Calculated properties

As measured, ZnF2 (P42/mnm) has a bulk modulus of 105.2 GPa (adiabatic). DFT-PBEsol predicts that rutile zinc fluoride [P42/mnm] has a compression modulus of 112 GPa. AM05 gives K4HI3 [Pm-3m] a compression modulus of 11 GPa. PET-OMAD-S (machine-learned potential) gives YAg2 [I4/mmm] a compression modulus of 83 GPa. PET-OMAD-S (machine-learned potential) gives In3P2N [I-4m2] a compression modulus of 82 GPa. PET-OMAD-S (machine-learned potential) predicts that InAgLi2 [F-43m] has a compression modulus of 49 GPa. Experiment gives TiSi2 (Fddd) a bulk modulus of 148.9 GPa (single crystal, Hill average of Nakamura's measured elastic constants). DFT-PBEsol predicts that C54 TiSi2 [Fddd] has a compression modulus of 153 GPa. PET-MAD-S 1.6 (machine-learned potential) gives HfSiC2 [P-4m2] a compression modulus of 170 GPa. DFT-r2SCAN predicts that Al2TaRu3 [P4/mmm] has a compression modulus of 237 GPa. DFT-PBEsol predicts that AgBaAs [P63/mmc] has a compression modulus of 52 GPa. Experiment gives AlNbTiC (alloy, P63/mmc) a bulk modulus of 183 GPa (synchrotron XRD in diamond anvil cell). DFT-r2SCAN predicts that AlNbTiC [P-6m2] has a compression modulus of 170 GPa. In experiments on ZrO2 (ZrO2 type, 7-coordinated, P21/c), the bulk modulus is 210 GPa. DFT-PBEsol gives anatase-type ZrO2 [I41/amd] a compression modulus of 184 GPa. DFT-PBEsol gives InTi2B [P63/mmc] a compression modulus of 113 GPa. DFT-PBEsol gives ordered Si0.5Ge0.5 [P3m1] a compression modulus of 81 GPa. DFT-PBEsol gives YRu2Ge2 [I4/mmm] a compression modulus of 149 GPa. DFT-PBEsol predicts that B2NP [P-4m2] (-1.5% biaxial strain in the (001) plane) has a compression modulus of 257 GPa. Measurements on NiAl (Pm-3m) find a bulk modulus of 158 GPa. DFT-PBEsol predicts that β-nickel monoaluminide has a compression modulus of 173 GPa.